Within r²SCAN, LaIrGe in P213 is found to have a bulk modulus of 112 GPa.

RbS in Pbam was studied in r2SCAN+rVV10, where its bulk modulus equals 22 GPa.

Within r²SCAN, CuNpO4 in P21/c is found to have a bulk modulus of 118 GPa.

SrHgSi in P63/mmc was studied in r2SCAN+rVV10, where its bulk modulus equals 54 GPa.

LaTa7N2 (lanthanum tantalum nitride) in P4/mmm, tetragonal was studied in r²SCAN, where its bulk modulus equals 170 GPa.

Ni2PdF6 (nickel palladium fluoride) in P4_2/mnm, tetragonal was studied in r²SCAN, where its bulk modulus equals 117 GPa.

Within r²SCAN, EuRh4As3 (europium rhodium arsenide) in P4/mmm, tetragonal is found to have a bulk modulus of 101 GPa.

Within r2SCAN+rVV10, CsSn2Br5 (cesium tin bromide) in I4/mcm, tetragonal is found to have a bulk modulus of 14 GPa.

BaAs2O6 in P-31m, trigonal was studied in r2SCAN+rVV10, where its bulk modulus equals 124 GPa.

KAgO2 (potassium silver oxide) in C2/m, monoclinic was studied in r2SCAN+rVV10, where its bulk modulus equals 53 GPa.

V2CrBC2 in Cmcm, orthorhombic was studied in PBE, where its bulk modulus equals 297 GPa.

Within r2SCAN+rVV10, AgAuTe (silver gold telluride) in P2_1/c, monoclinic is found to have a bulk modulus of 41 GPa.

Rb2K2Al3F13 (rubidium potassium aluminum fluoride) in P2/m, monoclinic was studied in r2SCAN+rVV10, where its bulk modulus equals 56 GPa.

Measurements on InBO3 (R-3c) find a bulk modulus of 158 GPa (synchrotron powder XRD in a diamond anvil cell at room temperature). Within r2SCAN+rVV10, calcite-type InBO3 in R-3c is found to have a bulk modulus of 179 GPa.

Heusler ScCo2Sn was studied in r²SCAN, where its bulk modulus equals 127 GPa.

Ca2BiVO6 (calcium bismuth vanadium oxide) in Cmc2_1, orthorhombic was studied in r²SCAN, where its bulk modulus equals 69 GPa.

PbHf(PO4)2 in C2/m, monoclinic was studied in r2SCAN+rVV10, where its bulk modulus equals 73 GPa.

Within r²SCAN, La2Rh3Ir3B4 in P6/mmm is found to have a bulk modulus of 225 GPa.

NdPaRu3Si3 (neodymium protactinium ruthenium silicide) in P4/nmm, tetragonal (NM calculation) was studied in r²SCAN, where its bulk modulus equals 130 GPa.

La2B7C in P4bm, tetragonal (NM calculation) was studied in PBE, where its bulk modulus equals 182 GPa.

Within r²SCAN, CsCuO2 (cesium copper oxide) in Cmcm, orthorhombic is found to have a bulk modulus of 35 GPa.

CsTh2Te6 in Amm2 was studied in r2SCAN+rVV10, where its bulk modulus equals 33 GPa.

intermetallic LiLaSn in P6_3/mmc, hexagonal was studied in r²SCAN, where its bulk modulus equals 48 GPa.

Li2(N3)Br in Ibam, orthorhombic was studied in PBE, where its bulk modulus equals 23 GPa.

Experiment gives NaH (Fm-3m) a bulk modulus of 19 GPa (NaCl). Within r²SCAN, NaH in Fm-3m is found to have a bulk modulus of 24 GPa.

Within r²SCAN, intermetallic ScAg4 in I4/m, tetragonal is found to have a bulk modulus of 103 GPa.

LaIrO3 (lanthanum iridium oxide) in Pnma, orthorhombic was studied in r²SCAN, where its bulk modulus equals 202 GPa.

Within r²SCAN, intermetallic CaCoGa5 in P4/mmm, tetragonal is found to have a bulk modulus of 78 GPa.

Cs2PuO2Cl4 in C2/m was studied in r2SCAN+rVV10, where its bulk modulus equals 18 GPa.

Within r²SCAN, Ca2HgTeO6 in P-1, triclinic is found to have a bulk modulus of 82 GPa.

Within r2SCAN+rVV10, CsScTi2O6 in C2/m is found to have a bulk modulus of 76 GPa.

In experiments on FeB4 (Pnnm), the bulk modulus is 252 GPa (orthorhombic Pnnm, 300 K, single crystal X-ray diffraction in diamond anvil cell). orthorhombic iron tetraboride was studied in r²SCAN, where its bulk modulus equals 283 GPa.